We ran DFT (PBE) on Bi substituting for Sn in CoSn2 (I4/mcm) (1 in 16) and found that its DOS within ~0.4 eV of EF is 0.551 states/eV per atom. When the (100) surface of SrCaTi2O6 (I-42m) (10.8 Å film) is calculated with DFT (PBEsol), the surface energy is 1.0 J/m^2. When shandite-type Ni3Pb2Se2 is calculated with DFT (PBEsol), the cell parameter a is 5.573 Å and the length of lattice vector c is 14.23 Å. As measured, it has a = 5.617, c = 14.286 Å (diffraction). We ran DFT (PBE) on AlN2Y (R3m) and found that its calculated band-gap energy is 1.8 eV. We ran PBE+D3(BJ) on ordered AlSe0.75S0.25 (P3m1) and found that its cell parameter a is 3.686 Å and its length of lattice vector c is 16.11 Å. We ran DFT (r2SCAN) on BaPbGe2 (C2/m) and found that its volume is 29 A^3/atom. When a (100) film of TiIrO4 (about 10 Å thick ({110} on the underlying tetragonal axes), with S for the outermost O) is calculated with DFT (PBEsol), the average distance from each atom to its closest neighbor is 1.997 Å, the thickness excluding van der Waals radii is 10.07 Å and the nearest-neighbour separation between a substitutional atom and the host film is 2.387 Å. We ran PET-OMAD-S (machine-learned potential) on a (100)-oriented surface of AgCu2Sn2 (C2/m) (7.7 Å film) and found that its surface energy is 0.7 J/m^2. When a (100)-oriented surface of Cd2PbS3 (Imm2) (6.3 Å film) is calculated with DFT (PBE), the VBM depth below vacuum is 5.0 eV. We ran DFT (PBEsol) on a (010)-oriented surface of N2OTi2 (Cmc21) (9.0 Å film) and found that its average distance from each atom to its closest neighbor is 1.810 Å, its slab thickness d between the centres of the outermost atoms is 8.722 Å and its min. internuclear distance is 1.750 Å. When lead monoselenide (PbSe) (Cmcm) is calculated with rev-vdW-DF2, the volume is 29 A^3/atom. Measurements on PbSe (Fm-3m) find a volume of 28.71 Å³/atom (diffraction). We ran DFT (LDA) on ordered NbAs0.5P0.5 (Imm2) (remark: doubtful: it includes the strain energy of another functional's geometry) and found that its formation energy is -0.9 eV/atom. When ordered Ba0.5Sr0.5ZrO3 (Fm-3m) is calculated with DFT (PBEsol), the ρ is 5.811 g/cm³, the average distance from each atom to its closest neighbor is 2.252 Å, the cell parameter a is 8.317 Å and the average distance from Zr to its 6 nearest neighbors is 2.079 Å. When InO6Sc3 (Pc) is calculated with DFT (PBE), the mixing energy relative to In2O3 and Sc2O3 in the Pbcn structure is 11.29 meV atom⁻¹. We ran SevenNet-0 (machine-learned potential) on a (100)-oriented surface of ordered Mg0.25Zn0.75S (Pmn21) (7.7 Å film) and found that its surface energy is 0.5 J/m^2. When ordered BaSe0.75S0.25 (Pm-3m) is calculated with DFT (PBE), the longitudinal sound velocity vl (polycrystalline) is 3.752 km s⁻¹, the transverse elastic wave velocity in the polycrystal is 2.155 km s⁻¹ and the Debye temperature from elastic wave velocities is 215.8 K. We ran DFT (PBEsol) on ordered ZnIn1.5Ga0.5Te4 (C2) and found that its calculated band-gap energy is 0.9 eV. We ran PET-OMAD-S (machine-learned potential) on a neutral N vacancy (next to 3 Ta and 3 W) in TaW2N3 (P-6m2) (24-atom cell, from the pure elements) and found that its formation energy is 2.0 eV. We ran rev-vdW-DF2 on ordered Sn0.5Ge0.5Se (Pmc21) and found that its calculated band-gap energy is 0.6 eV. When γ-TiAl (P4/mmm) is calculated with DFT (r2SCAN), the volume is 16 A^3/atom. We ran DFT (LDA) on La substituting for Ba in rock-salt BaS (Fm-3m) (25% La) (remark: doubtful) and found that its net spin magnetisation per cell is 0.000 μB and its maximum site-projected spin moment is 0.000 μB. We ran DFT (LDA) on a (100)-oriented surface of tetragonal hafnium(IV) oxide (8.8 Å film) and found that its calculated minimum direct band gap is 3.262 eV. In the lab, bulk HfO2 (monoclinic, P21/c) shows a smallest direct gap of 5.61 eV (powder, 300 K, diffuse reflectance). When a (100)-oriented surface of InO3Sc (C2/m) (5.8 Å film) is calculated with DFT (PBEsol), the VBM depth below vacuum is 6.6 eV. We ran DFT (r2SCAN) on a (010)-oriented surface of AlAs2In2P (Imm2) (18.7 Å film) and found that its average distance from each atom to its closest neighbor is 2.488 Å, its slab thickness d between the centres of the outermost atoms is 16.99 Å and its min. internuclear distance is 2.424 Å.